Computed values

formula  symmetry  case  method  remark  result  lab value
orthorhombic Zn2Pt2Rh2NbTi  #21  -  r2SCAN  -  V/N 14.6 Å^3/atom  -
Sr4N2BrI  R-3m  -  r2SCAN  -  length of lattice vector a 3.975 angstrom; length of lattice vector c 45.22 angstrom; ρ 4.712 g/cc; average nearest-neighbour interatomic distance 2.825 angstrom  -
rhombohedral Cd3Au2  #166  -  LDA  -  E_f -0.08 eV atom⁻¹  -
monoclinic Sr3Ba3P3ICl2  #8  -1.2% biaxial strain in the (001) plane  HSE06  -  calculated direct band gap 2.139 eV; strain energy per atom 1.958 meV atom⁻¹; mean in-plane stress (negative in compression) -0.762 GPa  -
Co2Sn3Pb  Fmm2  at 2 GPa  HISS+SOC  -  electronic density of states near the Fermi level (within about 0.2 eV) 0.296 states/eV per atom  -
hexagonal GaZr2N  #194  -  PET-OMAD-S (machine-learned potential)  -  lowest zone-center optical phonon frequency (negative if imaginary) 70.63 1/cm  -
rhombohedral Ti3S3Se2Te  #146  -  HSE06+D3(BJ)  -  V/N 19.9 Å^3/atom  -
monoclinic Hg2Cd3Se3Te2  #8  -  Stillinger-Weber (force field)  -  K_0 48 GPa  -
hexagonal Ga2Zr6P  #189  -  rMS-RPBEl  -  V/N 20.0 Å^3/atom  -
tetragonal AlP  #136  -  DD-PBE0  -  calculated band gap 2.57 eV  AlP (F-43m): band gap 2.45 eV (300 K, indirect absorption edge)
tetragonal MnHf2  #139  on the lattice of Ta2Mn  HSE06  without LO-TO splitting  highest-frequency Γ mode without LO–TO splitting 268 1/cm  -
orthorhombic AlGaZnSc  #47  -  HSE06  -  polycrystalline shear wave velocity 3.683 km s⁻¹; Debye temperature from elastic wave velocities 471.2 K  -
cubic YKFr2Cl6  #225  -  PET-MAD-S 1.6 (machine-learned potential)  -  V/N 35.5 Å^3/atom  -
tetragonal YBaSe2F  #123  -1% biaxial strain in the (001) plane  r2SCAN  -  strain component in the direction normal to (001) 0.233 %  -
orthorhombic InCs3P2  #72  -  r2SCAN  -  electron band mass 0.24 m_e  -
tetragonal Cu2RhMg  #123  -  WC  -  electronic density of states near the Fermi level (within about 0.2 eV) 0.545 states/eV per atom; average band velocity magnitude at E_F 4.563 10⁵ m/s  -